Q: What does r2SCAN give for LaMnAl4 [Pmma, no. 51]?
A: The total magnetic moment per atom is 0.31 μB per atom.

Q: What does PET-MAD-S 1.6 (machine-learned potential) give for Al5N3PAs [R3m]?
A: The formation enthalpy is -0.87 eV per atom.

Task: estimate the PET-OMat-S (machine-learned potential) result for BiSb3Te6 [C2/m, no. 12] (C2/m atomic arrangement with 47% mixed pairs).
Answer: formation enthalpy -0.02 eV per atom

Task: estimate the MACE-MPA-0 (machine-learned potential) result for La4TiAsTe2 [P2/m].
Answer: bulk modulus K 44 GPa

Task: estimate the PBEsol result for CdZnSeTe [R3m].
Answer: lowest q = 0 optical phonon frequency ν_opt (minus sign if imaginary) 34.91 cm-1

Task: estimate the PBEsol result for MnFeCoNi [Pmm2, no. 25] (keeping the MnFePtNi lattice).
Answer: density of electronic states g(E) within roughly 0.4 eV on either side of the Fermi level 1.454 states/eV per atom, spin polarization around the Fermi energy -15.32 % and highest spin moment of any atom 2.995 μB

Task: estimate the PBEsol result for Y4N2STeSe [P-1] (P-1 order with 60% unlike pairs).
Answer: energy difference ΔE with respect to the Cm ordered configuration 5.685 meV per atom

Q: What does r2SCAN give for Cd4Hg3Se3Te4 [R3m, no. 160]?
A: The lattice parameter along the a axis is 4.523 Å, the lattice constant c is 77.35 Å, the mass per unit volume is 6.539 g/cm³ and the ⟨dNN⟩ is 2.742 Å.

Task: estimate the PBEsol result for Mn3CoFe6Ni6 [I4mm, no. 107] (+1.5% uniaxial strain parallel to [001]).
Answer: average volume per atom 11.0 A^3/atom

Q: What does MS-B86bl give for Ti3SnO [Pm-3m, no. 221] (remark: doubtful)?
A: The average volume per atom is 15.0 A^3/atom.

Task: estimate the PBEsol result for TiSiC2 [R3m, no. 160].
Answer: calculated energy gap 0.66 eV

Task: estimate the B1WC result for Li2PbGeS3Se [Cm, no. 8].
Answer: calculated minimum direct band gap 2.995 eV

Task: estimate the BEEF-vdW result for Rb2SiH5F [I4mm].
Answer: harmonic mean of the directional hole effective masses 1.915 m_0

Q: What does WC give for MnIr3 [I4/mmm, no. 139] (all spins aligned parallel)?
A: The density of electronic states g(E) within roughly 0.4 eV on either side of the Fermi level is 0.979 states/eV per atom, the spin polarization around the Fermi energy is 16.67 % and the highest spin moment of any atom is 2.228 μB.

Task: estimate the r2SCAN result for Lu2ScInN [P4/mmm, no. 123] (keeping the Y2ScInN lattice).
Answer: elastic tensor component C33 170.2 GPa, elastic tensor component C44 74.39 GPa, polycrystalline Poisson's ratio ν (Hill average) 0.174, isotropic aggregate VP 4.516 km s⁻¹, polycrystalline transverse sound velocity 2.838 km s⁻¹ and Debye temperature (elastic) 338.2 K

Q: What does r2SCAN give for Ni2AuIn2 [P3m1, no. 156]?
A: The average volume per atom is 16.8 A^3/atom.

Task: estimate the AM05 result for rock-salt strontium sulfide [Fm-3m, no. 225].
Answer: average volume per atom 27.0 A^3/atom
Experimentally, it has a volume of 27.14 Å³/atom (diffraction).

Task: estimate the HSE06 result for Ba3Ag2P4 [C2/m].
Answer: lowest q = 0 optical phonon frequency ν_opt (minus sign if imaginary) 20.01 cm-1

Q: What does r2SCAN give for LaLuV2O8 [I-4m2, no. 119]?
A: The lattice parameter along the a axis is 7.251 Å, the lattice constant c is 6.389 Å, the mass per unit volume is 5.376 g/cm³, the ⟨dNN⟩ is 1.823 Å, the smallest first-neighbour distance of lanthanum is 2.393 Å and the d_max from La to its first coordination shell is 2.541 Å.

Q: What does TM give for Zr2WSi2 [P4/mbm, no. 127] (+0.8% (001) biaxial strain)?
A: The density of electronic states g(E) within roughly 0.2 eV on either side of the Fermi level is 0.318 states/eV per atom, the energy difference ΔE with respect to the unstrained lattice is 2.347 meV per atom and the mean in-plane stress (negative in compression) is 2.815 GPa.

Q: What does GFN1-xTB (tight binding) give for In4Al2P5As [P3m1, no. 156]?
A: The lowest q = 0 optical phonon frequency ν_opt (minus sign if imaginary) is 25.88 cm-1.

Q: What does r2SCAN give for Zr4NbN4 [I4/m]?
A: The average volume per atom is 13.0 A^3/atom.

Q: What does TASK give for Bi2O2Se (bismuth oxyselenide) [I4/mmm, no. 139] (-2.4% uniaxial strain parallel to [100])?
A: The calculated energy gap is 1.39 eV.

Task: estimate the HSE06+D3 result for LiGaSe2 [Ibam].
Answer: average electron effective mass 0.45 m_0